{"formula": "Ir4YCa", "sg": "F-43m, cubic", "case": "+3% biaxial strain in the (001) plane, other dimensions held", "xc": "r2SCAN", "frequency of the lowest Γ-point optical mode (negative values denote imaginary frequencies) [1/cm]": 32.40}
{"formula": "RbHS", "sg": "Cmc21, orthorhombic", "case": "at 3 GPa", "xc": "r2SCAN", "density [g/cm^3]": 2.995, "average nearest-neighbor distance [Å]": 1.895, "closest interatomic contact involving rubidium [Å]": 2.961}
{"formula": "Lu3BiSb2O6", "sg": "C2/m", "xc": "optB86b-vdW", "theoretical energy band gap [eV]": 0.0}
{"formula": "HfTiSi", "sg": "I4/mmm", "xc": "r²SCAN+rVV10", "density of states within about 0.2 eV of the Fermi energy [states/eV per atom]": 0.827}
{"formula": "Al4PAs3", "sg": "R3m", "case": "at 6 GPa", "xc": "LC-ωPBE", "theoretical minimum vertical band gap [eV]": 7.905}
{"formula": "LaAuO2", "sg": "R-3m", "case": "at 4 GPa", "xc": "PBEsol", "volume per atom [Å³ per atom]": 18}
{"formula": "Cu2InAlS2Se2", "sg": "C2", "xc": "r2SCAN", "formation enthalpy [eV per atom]": -0.7}
{"formula": "Pd3Hf2Mg", "sg": "P4/mmm, tetragonal", "xc": "r2SCAN", "out-of-plane (c-axis) ρλ product [10⁻¹⁶ Ω m²]": 16.65}
{"formula": "CrP", "sg": "I41md, tetragonal", "xc": "CHGNet 0.3.0 (machine-learned potential)", "volume per atom [Å³ per atom]": 12, "expt.": "CrP (Pnma): volume 12.47 Å³/atom (diffraction)"}
{"formula": "LuYCs2S4", "sg": "P-3m1, trigonal", "xc": "HSE12", "theoretical minimum vertical band gap [eV]": 4.195}
{"formula": "IrB", "sg": "P4/nmm, tetragonal", "xc": "HSE06", "volume per atom [Å³ per atom]": 11}
{"formula": "TiZnCu2S4", "sg": "I-42m, tetragonal", "xc": "r2SCAN", "theoretical energy band gap [eV]": 0.8}
{"formula": "rhombohedral NbKO3", "case": "+1.5% uniaxial strain along [1-100]", "xc": "PET-OMat-S (machine-learned potential)", "E(ε) − E(0) [meV atom⁻¹]": 0.239, "uniaxial tensile stress (negative in compression) [GPa]": 0.643}
{"formula": "La2LuScO6", "sg": "P21/c", "xc": "HSE06", "average distance from Lu to its 6 nearest neighbors [Å]": 2.209, "average distance from Sc to its 6 nearest neighbors [Å]": 2.117}
{"formula": "BiZnS2Cl", "sg": "C2/m, monoclinic", "xc": "SevenNet-l3i5 (machine-learned potential)", "G_Hill [GPa]": 16.20, "Hill Young's modulus EH [GPa]": 42.52, "Poisson's ratio νH in the Hill approximation": 0.313, "polycrystalline longitudinal sound velocity [km/s]": 3.259, "shear sound speed (polycrystalline) [km/s]": 1.701, "Debye temperature (elastic) [K]": 201.7}
{"formula": "CsHO", "sg": "Cmc21, orthorhombic", "case": "-1.5% biaxial strain in the (001) plane", "xc": "evGW0@r²SCAN", "theoretical minimum vertical band gap [eV]": 6.670}
{"formula": "PbPtF6", "sg": "R-3, rhombohedral", "xc": "PBEsol", "theoretical minimum vertical band gap [eV]": 2.425}
{"formula": "ScKS2", "sg": "R-3m, rhombohedral", "xc": "r2SCAN", "formation enthalpy [eV per atom]": -2.1}
{"formula": "HfScMg", "sg": "P3m1, trigonal", "xc": "PET-MAD-S 1.6 (machine-learned potential)", "remark": "without LO-TO splitting", "highest Γ-point phonon frequency [1/cm]": 224}
{"formula": "ordered Sn0.5Ge0.5", "sg": "C2/m, monoclinic", "case": "at 6 GPa", "xc": "PET-OMat-S (machine-learned potential)", "remark": "without LO-TO splitting", "highest Γ-point phonon frequency [1/cm]": 289}
{"formula": "Zr5HfMg3N3", "sg": "Cm, monoclinic", "xc": "PBEsol", "remark": "doubtful", "average nearest-neighbor distance [Å]": 2.468, "a-axis lattice constant [Å]": 5.614, "lattice constant c [Å]": 7.899}
{"formula": "MoCrV3", "sg": "Cmcm, orthorhombic", "xc": "HSE06", "volume per atom [Å³ per atom]": 13}
{"formula": "Cu2MgBa", "sg": "R-3m, rhombohedral", "xc": "HSE06", "frequency of the lowest Γ-point optical mode (negative values denote imaginary frequencies) [1/cm]": 61.73}
{"formula": "LiRhS2", "sg": "P-3m1", "xc": "r2SCAN", "theoretical minimum vertical band gap [eV]": 1.346}